Ti2N in P-3m1, no. 164 | HSE06 (remark: without LO-TO splitting) | ω_max(Γ): 585 cm^-1
VTe2 in P-6m2, no. 187 | vdW-DF-cx | highest spin moment of any atom: 0.947 μB
InTl3H4S4 in P1, no. 1 | HSE06+D3(BJ) | electron band mass: 0.30 mₑ
Sn2S3Se in Ima2 | PBEsol | volume: 24.0 A^3/atom
chalcopyrite CdGeAs2 in I-42d, no. 122, under uniaxial strain of -3% in the [110] direction | GAM | volume: 27.2 A^3/atom
Ga3AlAg4Zr4 in Imm2, no. 44 | SevenNet-l3i5 (machine-learned potential) | elastic-constant Debye temperature TD: 274.3 K
Bi2Cd2Sr in P-3m1, no. 164 | BEEF-vdW | heat of formation: -0.37 eV atom⁻¹
AlBaNaH6 in F-43m, no. 216 | PBEsol | volume: 12.1 A^3/atom
Y2Pt2Cd in C2/m | HSE06 | volume: 21.8 A^3/atom
B3PAsSb in Cm, no. 8, under uniaxial strain of -0.8% in the [100] direction | r2SCAN | cell parameter a: 11.29 Å | length of lattice vector b: 3.428 Å | lattice parameter c: 4.866 Å | ρ_calc: 5.067 g cm⁻³ | mean NN distance: 2.024 Å | d_min(Sb–first shell): 2.212 Å
SrLiNaBr4 in Cm, no. 8, at 3 GPa | HSE06 (remark: without LO-TO splitting) | ω_max(Γ): 279 cm^-1
Y2C3N6 in C2/m, +1.2% biaxial strain in the (001) plane | PET-OMat-S (machine-learned potential) | volume: 13.2 A^3/atom
LiO in P-62m, no. 189, under uniaxial strain of +2% in the [1-100] direction | optB88-vdW | volume: 8.5 A^3/atom; vs experimental value: unstrained LiO (P63/mmc): volume = 8.47 Å³/atom (diffraction)
K3CsH3Br in Pmmm, no. 47 | r2SCAN | largest normal-mode wavenumber at the simulation cell's Brillouin-zone center: 687.8 cm^-1
LuLaO3 in P63/mmc, no. 194, keeping the LaScO3 lattice | HSE06 | mean NN distance: 2.169 Å | average distance from the Lu site to its 5 nearest neighbors: 2.139 Å
AgCo2Zr2 in Immm, no. 71 | EAM (force field) (remark: doubtful: it relaxed to a cell whose proportions differ from the given one's by over 8%; without LO-TO splitting) | ω_max(Γ): 301 cm^-1
Ga2CdBa2O6 in C2/m, no. 12 | r2SCAN | volume: 16.1 A^3/atom
PtZr2H2 in I4/mmm, no. 139 | SevenNet-0 (machine-learned potential) | modulus of rigidity (Hill average): 20.90 GPa | E_Hill: 59.92 GPa | elastic stiffness c11: 150.4 GPa | elastic stiffness c12: 138.8 GPa | elastic stiffness c13: 144.9 GPa | elastic stiffness c33: 253.8 GPa
NbHf3C2N2 in P-6m2, no. 187 | PBEsol+DMFT | largest long-lived d-shell local moment in the paramagnetic state: 0.032 μB | max. d-shell μ_inst: 1.588 μB | quasiparticle mass enhancement 1/Z: 1.023
Zn4BeSe3Te2 in Imm2, no. 44, under uniaxial strain of -1% in the [010] direction | HSE06 | calculated energy gap: 2.28 eV
Nb2MgO6 in C2/m, no. 12 | r2SCAN | ρ_calc: 4.557 g cm⁻³ | mean NN distance: 1.872 Å | cell parameter a: 9.841 Å | length of lattice vector b: 3.745 Å | lattice parameter c: 6.685 Å | cell angle beta (conventional cell): 115.1 °; vs experimental value: Nb2MgO6 (magnocolumbite, Pbcn): density = 4.99 g/cm³
gamma-WO3, under uniaxial strain of +2% in the [010] direction | PET-MAD-S 1.6 (machine-learned potential) (remark: without LO-TO splitting) | ω_max(Γ): 1031 cm^-1
NiRu3Sc2 in R-3m, no. 166 | optB88-vdW | electronic density of states near the Fermi level (within about 0.2 eV): 0.716 states/eV per atom
Ti5TaAu2 in P-4m2 | HSE06 | heat of formation: -0.32 eV atom⁻¹
AuNaBa2O4 in P4/mmm, no. 123 | PBEsol | heat of formation: -1.83 eV atom⁻¹
kesterite-type ZnCu2GeS4, +3% (100) biaxial strain, out-of-plane dimension fixed | HSE06 | calculated energy gap: 1.79 eV; vs experimental value: unstrained ZnCu2GeS4 (I-4): band gap = 2.11 eV (10 K, optical transmission)
Al2AgLiSe4 in I-4, no. 82 | r2SCAN | minimum optical phonon frequency ω_min at the Γ point (imaginary modes negative): 49.06 cm^-1
MoCl6 in P-31m, no. 162 | optB86b-vdW | calculated energy gap: 0.90 eV
Pt2TiS5Se in P3m1, no. 156 | TM (remark: doubtful: it includes the strain energy of another functional's geometry) | heat of formation: -0.70 eV atom⁻¹
BeH2 in I-42d, no. 122, under uniaxial strain of -2.4% in the [100] direction | LDA | calculated direct band gap: 5.456 eV
SnSi2Ge3 in P3m1 | PET-OMAD-S (machine-learned potential) | volume: 23.5 A^3/atom
Mg3AsClI2 in Pm, no. 6 | PBEsol | electron band mass: 0.25 mₑ